* ZnBeGeSiN4 [No. 82], temperature: 300: Boltzmann equation in the hybrid HSE06 orientationally averaged κph at T = 300 K from the BTE with HSE06 force constants 55.40 W/m-K, smallest principal value of the lattice thermal conductivity tensor at 300 K (HSE06) 52.0 W/m-K, lattice thermal conductivity anisotropy ratio κ_max/κ_min at 300 K (BTE, HSE06) 1.19, phonon ⟨Γ/ω⟩ at 300 K (HSE06, BTE) 0.36 %, wave-like tunneling fraction of κL at 300 K from the Boltzmann transport equation with HSE06 0.17 %
* K6ScHf2Te6Cl3 [No. 162]: r2SCAN+rVV10 cell volume per atom 31 Å³ per atom
* Ir2AlGe2 [No. 156]: r2SCAN+rVV10 cell volume per atom 16 Å³ per atom
* ZnAl3SiN5 [No. 1]: HISS HISS-predicted energy gap 5.43 eV, calculated excess of the smallest direct bandgap over the fundamental bandgap at the HISS level 0.14 eV
* wurtzite LiF: DFT (r2SCAN) G-modulus 22 GPa, modulus of elasticity in tension 58 GPa [expt.: LiF (Fm-3m): shear modulus 48.5 GPa, Young's modulus 91 GPa]
* Sn3TeSe2 [No. 156]: hybrid DFT (HSE06) calculated minimum direct band gap 0.18 eV
* BaGaN [P4/nmm]: DFT (r2SCAN) total magnetic moment per atom 0.0 μB per atom
* La3Al [No. 221]: linear response in r2SCAN electron-phonon coupling constant λ 2.99 [expt.: electron–phonon coupling constant 0.88 (single crystal, by McMillan's formula, McMillan equation)]
* Li2V3Se4 [No. 164], temperature: 300: DFT (r2SCAN) (remark: without scattering by spins) largest eigenvalue of κ_lat (r2SCAN, phonon BTE, T = 300 K) 8.02 W/m-K, directionally averaged lattice thermal conductivity κl at 300 K for a monoisotopic composition (Peierls–Boltzmann equation, r2SCAN) 7.67 W/m-K, aa component of the lattice thermal conductivity tensor at 300 K (BTE with r2SCAN force constants) 8.02 W/m-K, κph(300 K) parallel to b from the Peierls–Boltzmann equation at the r²SCAN level 8.02 W/m-K, κL along c at 300 K (r2SCAN-BTE) 6.12 W/m-K
* GdLuO3 [No. 5]: hybrid DFT (HSE06) calculated bandgap energy 5.3 eV
* CuScGaF7 [No. 2]: hybrid DFT (HSE06) calculated minimum direct band gap 3.90 eV, calculated band-gap energy (incl. SOC) 3.88 eV
* AgCl2 [No. 141]: rev-vdW-DF2 density ρ 4.17 g/cm^3, formation energy ΔEcp relative to the most competing phases 29 meV/atom, DOS at the Fermi level 1.01 per eV per atom